First-principles data

In the lab, KMgF3 (Pm-3m) shows a highest zone-centre phonon of 457 cm⁻¹ (at room temperature, by far-infrared reflectivity, on a single crystal).
Q: What does GGA-PBEsol give for parascandolaite (potassium magnesium fluoride) (remark: without LO-TO splitting)?
A: The top zone-centre optical mode is 465 1/cm.

Task: estimate the GGA-PBEsol result for Al2InSbAs2 in I-4m2, no. 119 (remark: without LO-TO splitting).
Answer: top zone-centre optical mode 351 1/cm

Q: What does SevenNet-0 (machine-learned potential) give for TiNbMoRu intermetallic in F-43m, no. 216 (remark: without LO-TO splitting)?
A: The top zone-centre optical mode is 148 1/cm.

Task: estimate the GGA-PBEsol result for AlGa2PSb2 in I-4m2, no. 119 (remark: without LO-TO splitting).
Answer: top zone-centre optical mode 352 1/cm

Task: estimate the PET-OMAD-S (machine-learned potential) result for D022 tantalum trialuminide in I4/mmm, no. 139 (remark: without LO-TO splitting).
Answer: top zone-centre optical mode 340 1/cm

Experiment gives AlAs (zinc blende, F-43m) at ambient pressure a highest zone-centre phonon of 363 cm⁻¹ (Raman).
Q: What does GGA-PBEsol give for AlAs (aluminum arsenide) (external pressure of 3 GPa) (remark: without LO-TO splitting)?
A: The top zone-centre optical mode is 369 1/cm.

Q: What does GGA-PBEsol give for NbSiC2 in P3m1 (remark: without LO-TO splitting)?
A: The top zone-centre optical mode is 715 1/cm.

In experiments on unstrained CuGaO2 (rhombohedral delafossite, R-3m), the highest zone-centre phonon is 729 cm⁻¹ (Raman spectroscopy).
Q: What does GGA-PBEsol give for delafossite copper gallium oxide (biaxially strained by -1.2% in the (0001) plane) (remark: without LO-TO splitting)?
A: The top zone-centre optical mode is 711 1/cm.